First-principles data

| Formula | Symmetry | Case | Theory | Remark | Result | lab value |
|---|---|---|---|---|---|---|
| Ho5 Tl4 | P6<sub>3</sub>/mcm | - | r²SCAN+rVV10 | - | volumetric mass density 11.31 g/cm³; decomposition energy ΔE<sub>d</sub> (compound minus competing phases) 7 meV atom⁻¹; DOS(E<sub>F</sub>) 0.67 per eV per atom | - |
| Al3 N1 Zr5 | P6<sub>3</sub>/mcm | - | r²SCAN, for the best-conducting or the mean polarisation | above a zero of ε1 at 1.12 eV that is too damped to count | lowest plasmon resonance energy (max-conductivity or avg. polarization) 16.05 eV | - |
| Nb1 O4 Ta1 | C2/m | - | r²SCAN | - | electronic contribution to the dielectric constant from r2SCAN 7.88 | - |
| InGaAsP | R3m | (01-15) surface | r²SCAN | - | surface energy γ 0.78 J m⁻² | - |
| Zr2Ni | I4/mcm | - | PBEsol | - | formation enthalpy -0.35 eV/atom | formation enthalpy = -93.61 kJ/mol (298 K, direct synthesis calorimetry) |
| Fe6Zn2C | P4/mmm | - | r²SCAN | - | B<sub>0</sub> 159 GPa | - |
| Al1 Nb5 Sn2(110) | I4/mcm | - | r²SCAN | - | electron work function 4.47 eV | - |
| Mn1 O4 U1(001) | Imma | - | r²SCAN+U | - | ionization potential 5.88 eV | - |
| Ba1 Cd1 F1 P1 | P4/nmm | - | r²SCAN | the doped crystal may be unstable | electron-phonon coupling strength calculated with r2SCAN for 0.05 added electrons per atom 0.62; Allen-Dynes logarithmic average frequency ω<sub>ln</sub> for n-type doping of 0.05 carriers per atom, calculated with r2SCAN 10.1 meV; r2SCAN superconducting transition temperature from anisotropic theory with 0.05 added electrons per atom 2.8 K; superconducting critical temperature T<sub>c</sub> with 0.05 added electrons per atom in r2SCAN 2.5 K | - |
| monoclinic wolframite ScNbO<sub>4</sub> | - | - | r²SCAN | - | calculated Kane energy parameter of the lowest vertical band-to-band transition 0.00 eV | - |
| Al2 Be1 N4 Si1 | I-42m | - | DD-r²SCANH | - | E<sub>g</sub>^dir − E<sub>g</sub> (DD-r2SCANH) 0.00 eV | - |
| Ba1 Te3 | P-42<sub>1</sub>m | start: r²SCAN | G0W0 from r²SCAN | - | minimum direct band gap E<sub>g</sub> (G0W0 on r2SCAN) 1.80 eV; minimum direct gap minus fundamental gap from G0W0 on top of r2SCAN 0.05 eV | - |